{"compound": "ordered Sn0.25Ge0.75", "space_group": "P-3m1, #164", "system": "biaxially strained by +0.8% in the (0001) plane", "method": "DFT (LDA)", "remark": "without LO-TO splitting", "highest-frequency Γ mode without LO–TO splitting [cm⁻¹]": 276}
{"compound": "AsSbSTe2", "space_group": "R3m, #160", "system": "under 2 GPa", "method": "DFT (LDA)", "mean atomic volume [Å^3/atom]": 24.7}
{"compound": "ordered In0.75Al0.25N", "space_group": "R3m, #160", "system": "in the unit cell of In3GaN4", "method": "CHGNet 0.3.0 (machine-learned potential)", "second-order elastic constant C44 [GPa]": 18.67, "polycrystalline Poisson's ratio ν (Hill average)": 0.393, "longitudinal wave velocity of the polycrystalline aggregate [km/s]": 5.047, "vt (polycrystal) [km/s]": 2.122, "Debye characteristic temperature from elastic data [K]": 289.7}
{"compound": "ordered SrHf0.5Ti0.5O3", "space_group": "I4/m, #87", "method": "DFT-PBEsol", "remark": "doubtful", "CBM effective mass [m₀]": 0.76}
{"compound": "Ga4PAsSb2", "space_group": "P1", "system": "P1 order with 54% unlike pairs", "method": "SevenNet-l3i5 (machine-learned potential)", "mean atomic volume [Å^3/atom]": 25.6}
{"compound": "Cd4SnSiO8", "space_group": "I-4", "method": "DFT-PBEsol", "cell length a [angstrom]": 7.634, "cell parameter along the c axis [angstrom]": 6.958, "density [g cm⁻³]": 5.933, "mean nearest-neighbor separation [angstrom]": 1.917, "shortest bond length from Si to its first coordination sphere [angstrom]": 1.657, "longest Si bond length in the first coordination shell [angstrom]": 1.657}
{"compound": "cubic perovskite BaTiO3", "system": "uniaxial strain ε = +2% along [001]", "method": "PET-MAD-S 1.6+D3(BJ) (machine-learned potential)", "strain energy per atom [meV atom⁻¹]": 3.824, "longitudinal stress in uniaxial tension (+) or compression (−) [GPa]": 4.747}
{"compound": "ordered Sn0.5Ge0.5S0.5Te0.5", "space_group": "R3m, #160", "method": "DFT (LDA)", "mean atomic volume [Å^3/atom]": 24.9}
{"compound": "Ag2As2S3TeSe2", "space_group": "Cm", "method": "PBE+rVV10L", "average DOS within approximately ±0.2 eV of the Fermi level [states/eV per atom]": 0.306}
{"compound": "B2NP", "space_group": "P-4m2", "method": "DFT-PBE", "remark": "without LO-TO splitting", "highest-frequency Γ mode without LO–TO splitting [cm⁻¹]": 896}
{"compound": "InAlZnO4", "space_group": "R3m", "method": "r2SCAN+rVV10", "calculated bandgap [eV]": 2.36}
{"compound": "ordered W0.5Mo0.5Te2", "system": "sheet", "method": "DFT-PBE", "electron affinity χ [eV]": 3.64}
{"compound": "Ti2AlN3", "space_group": "P-3m1, #164", "system": "under 8 GPa", "method": "DFT (LDA)", "average DOS within approximately ±0.2 eV of the Fermi level [states/eV per atom]": 0.247}
{"compound": "ordered Mg0.25Cd0.25Zn0.5O", "space_group": "Amm2, #38", "system": "biaxially strained by -1.2% in the (001) plane", "method": "DFT-PBE", "remark": "doubtful", "ε∞ (isotropic average)": 5.043, "long-wavelength refractive index n∞ averaged over polarisation directions": 2.246}
{"compound": "Pb3S2Se", "space_group": "P-3m1", "system": "+0.8% biaxial strain in the (0001) plane", "method": "DFT-HSE06", "calculated smallest direct gap [eV]": 0.492}
{"compound": "SnCdO2", "space_group": "Cm, #8", "method": "DFT (LDA)", "heat of formation [eV per atom]": -1.13}
{"compound": "ordered Ge0.25Si0.75", "space_group": "P3m1, #156", "system": "biaxially strained by -2% in the (10-10) plane", "method": "DFT-HSE06", "calculated bandgap [eV]": 0.64}
{"compound": "KBa4Sb3O", "space_group": "I4/mcm, #140", "system": "biaxially strained by -1.5% in the (010) plane", "method": "DFT-r2SCAN", "cell length a [angstrom]": 8.888, "cell parameter along the c axis [angstrom]": 16.43, "density [g cm⁻³]": 4.964, "mean nearest-neighbor separation [angstrom]": 2.855, "shortest bond length from K to its first coordination sphere [angstrom]": 3.552, "longest K bond length in the first coordination shell [angstrom]": 3.588, "experiment": "unstrained KBa4Sb3O (I4/mcm): a = 8.824, c = 16.594 Å"}
{"compound": "BaSnP2O8", "space_group": "C2/m", "method": "vdW-DF-C09", "remark": "doubtful", "direction-averaged hole mass mh (harmonic mean) [m₀]": 2.801}
{"compound": "Na3TaNb2O9", "space_group": "P-3m1", "system": "+1% biaxial strain in the (0001) plane", "method": "HSE06@PBE", "calculated smallest direct gap [eV]": 3.808}
{"compound": "PbSnNF", "system": "sheet, biaxially strained in plane by +1.2%", "method": "DFT-PBE", "remark": "doubtful", "ionization energy [eV]": 4.93}
{"compound": "CaFeO2", "space_group": "P4/mmm", "method": "WC", "second-order elastic constant C12 [GPa]": 98.11, "second-order elastic constant C13 [GPa]": 51.05, "second-order elastic constant C33 [GPa]": 171.9, "second-order elastic constant C44 [GPa]": 59.52, "largest on-site spin moment [μB]": 2.873, "polycrystalline Poisson's ratio ν (Hill average)": 0.226}
{"compound": "PtRhCo2", "space_group": "R-3m, #166", "method": "MACE-MPA-0 (machine-learned potential)", "isotropic shear modulus μ (Hill approximation) [GPa]": 112.2, "Young's modulus (Voigt–Reuss–Hill average) [GPa]": 289.1, "second-order elastic constant C11 [GPa]": 416.3, "second-order elastic constant C12 [GPa]": 166.5, "second-order elastic constant C13 [GPa]": 127.3, "second-order elastic constant C33 [GPa]": 380.7}
{"compound": "MnZnPCl", "system": "sheet", "method": "DFT-PBE", "remark": "not the ground state", "net magnetization [μB per atom]": 1.24}